Simulation summary

Within r²SCAN, rhombohedral Mg2Rh3Zr2 [R-3m] is found to have a shear modulus of 44.4 GPa, a Young's modulus of 118 GPa, a Poisson ratio of 0.32, a density of 6.99 g/cm³, a hydrostatic bulk modulus of 110 GPa and a universal anisotropy index of 0.98.
orthorhombic Co2Sn7Sr3 [Cmmm] was studied in r²SCAN, where its shear modulus equals 27.2 GPa, its Young's modulus equals 70.0 GPa, its Poisson ratio equals 0.29, its density equals 6.55 g/cm³, its hydrostatic bulk modulus equals 55.2 GPa and its universal anisotropy index equals 0.36.
Within r2SCAN+rVV10, triclinic C26H32N2NiO2S4 [P-1] is found to have a shear modulus of 4.7 GPa, a Young's modulus of 12.6 GPa, a Poisson ratio of 0.33, a density of 1.54 g/cm³, a hydrostatic bulk modulus of 10.7 GPa and a universal anisotropy index of 3.5.
cubic Ca3In2Pd6 [Im-3m] was studied in r²SCAN, where its shear modulus equals 30.2 GPa, its Young's modulus equals 79.6 GPa, its Poisson ratio equals 0.32, its density equals 7.11 g/cm³, its hydrostatic bulk modulus equals 73.5 GPa and its universal anisotropy index equals 1.7.
Within r²SCAN, tetragonal GePt4Sr2Zn3 [P-4m2] is found to have a shear modulus of 23.2 GPa, a Young's modulus of 64.6 GPa, a Poisson ratio of 0.40, a density of 10.4 g/cm³, a hydrostatic bulk modulus of 101 GPa and a universal anisotropy index of 1.3.
Within r2SCAN+U, rutile-type F2Ni is found to have a shear modulus of 44.0 GPa, a Young's modulus of 118 GPa, a Poisson ratio of 0.34, a density of 4.80 g/cm³, a hydrostatic bulk modulus of 123 GPa and a universal anisotropy index of 2.4. Experiment gives it a shear modulus of 45.2 GPa (single crystal, Voigt-Reuss-Hill average of measured single-crystal constants), a Poisson's ratio of 0.331 (rutile, 300 K, Hill average from single-crystal elastic constants, ultrasonic pulse), a density of 4.72 g/cm³ (pycnometry in benzene) and a bulk modulus of 119 GPa.
tetragonal As3GeLa2Ni4 [P-4m2] was studied in r²SCAN, where its shear modulus equals 58.0 GPa, its Young's modulus equals 150 GPa, its Poisson ratio equals 0.30, its density equals 7.93 g/cm³, its hydrostatic bulk modulus equals 124 GPa and its universal anisotropy index equals 0.15.
Within r²SCAN, cubic Cu7Sc6Zn16 [Fm-3m] is found to have a shear modulus of 59.0 GPa, a Young's modulus of 150 GPa, a Poisson ratio of 0.27, a density of 6.73 g/cm³, a hydrostatic bulk modulus of 108 GPa and a universal anisotropy index of 0.38.
orthorhombic Fe4Si4Zr3 [Immm] was studied in r²SCAN, where its shear modulus equals 96.1 GPa, its Young's modulus equals 238 GPa, its Poisson ratio equals 0.24, its density equals 6.24 g/cm³, its hydrostatic bulk modulus equals 152 GPa and its universal anisotropy index equals 0.23.
Within r²SCAN, Li2CuSb [F-43m] is found to have a shear modulus of 39.4 GPa, a Young's modulus of 96.2 GPa, a Poisson ratio of 0.22, a density of 5.30 g/cm³, a hydrostatic bulk modulus of 57.3 GPa and a universal anisotropy index of 2.2.
cubic AlF6H6KO2 [Pa-3] was studied in r²SCAN, where its shear modulus equals 16.6 GPa, its Young's modulus equals 43.1 GPa, its Poisson ratio equals 0.30, its density equals 2.28 g/cm³, its hydrostatic bulk modulus equals 35.2 GPa and its universal anisotropy index equals 0.01.
hexagonal CuFe3Ge2Zr3 [P-62m] was studied in r²SCAN, where its shear modulus equals 73.2 GPa, its Young's modulus equals 186 GPa, its Poisson ratio equals 0.27, its density equals 7.39 g/cm³, its hydrostatic bulk modulus equals 137 GPa and its universal anisotropy index equals 0.52.
Within r²SCAN, Ba4Au3Ge [Pmm2] is found to have a shear modulus of 14.0 GPa, a Young's modulus of 36.9 GPa, a Poisson ratio of 0.32, a density of 7.48 g/cm³, a hydrostatic bulk modulus of 33.9 GPa and a universal anisotropy index of 0.08.
Within r2SCAN+U, Ni2Ti3V(PO4)6 [P1] is found to have a shear modulus of 55.7 GPa, a Young's modulus of 148 GPa, a Poisson ratio of 0.33, a density of 3.38 g/cm³, a hydrostatic bulk modulus of 143 GPa and a universal anisotropy index of 0.33.
Ca7Ga3N2 [Cmmm] was studied in r²SCAN, where its shear modulus equals 35.5 GPa, its Young's modulus equals 85.7 GPa, its Poisson ratio equals 0.21, its density equals 3.11 g/cm³, its hydrostatic bulk modulus equals 48.4 GPa and its universal anisotropy index equals 0.22.
Within r2SCAN+rVV10, monoclinic Br6InSb [C2] is found to have a shear modulus of 7.5 GPa, a Young's modulus of 19.1 GPa, a Poisson ratio of 0.27, a density of 4.60 g/cm³, a hydrostatic bulk modulus of 13.5 GPa and a universal anisotropy index of 0.54.
Within r²SCAN, Ca4Au10In3 [Cmce] is found to have a shear modulus of 28.3 GPa, a Young's modulus of 76.3 GPa, a Poisson ratio of 0.35, a density of 11.5 g/cm³, a hydrostatic bulk modulus of 82.1 GPa and a universal anisotropy index of 0.06.
orthorhombic BaIn2Ir [Cmcm] was studied in r²SCAN, where its shear modulus equals 26.2 GPa, its Young's modulus equals 67.2 GPa, its Poisson ratio equals 0.28, its density equals 8.82 g/cm³, its hydrostatic bulk modulus equals 45.9 GPa and its universal anisotropy index equals 1.7.
tetragonal IrZn2 [P4/mmm] was studied in r²SCAN, where its shear modulus equals 60.4 GPa, its Young's modulus equals 159 GPa, its Poisson ratio equals 0.31, its density equals 10.7 g/cm³, its hydrostatic bulk modulus equals 138 GPa and its universal anisotropy index equals 3.1.
Within r²SCAN, trigonal CuGa2Sc3 [P-3m1] is found to have a shear modulus of 43.7 GPa, a Young's modulus of 113 GPa, a Poisson ratio of 0.29, a density of 5.15 g/cm³, a hydrostatic bulk modulus of 89.4 GPa and a universal anisotropy index of 1.9.
cubic MnRhRuSi [F-43m] was studied in r²SCAN, where its shear modulus equals 116 GPa, its Young's modulus equals 299 GPa, its Poisson ratio equals 0.29, its density equals 9.20 g/cm³, its hydrostatic bulk modulus equals 240 GPa and its universal anisotropy index equals 0.02.
n = 3 Ruddlesden-Popper Ca4O10Ti3 was studied in r²SCAN, where its shear modulus equals 87.6 GPa, its Young's modulus equals 223 GPa, its Poisson ratio equals 0.28, its density equals 3.88 g/cm³, its hydrostatic bulk modulus equals 165 GPa and its universal anisotropy index equals 0.08.
orthorhombic Ag3Sc2Y3 [Immm] was studied in r²SCAN, where its shear modulus equals 30.8 GPa, its Young's modulus equals 80.1 GPa, its Poisson ratio equals 0.30, its density equals 5.85 g/cm³, its hydrostatic bulk modulus equals 66.1 GPa and its universal anisotropy index equals 0.23.
trigonal Ga2Ni2Si [P-3m1] was studied in r²SCAN, where its shear modulus equals 82.1 GPa, its Young's modulus equals 210 GPa, its Poisson ratio equals 0.28, its density equals 7.27 g/cm³, its hydrostatic bulk modulus equals 159 GPa and its universal anisotropy index equals 0.20.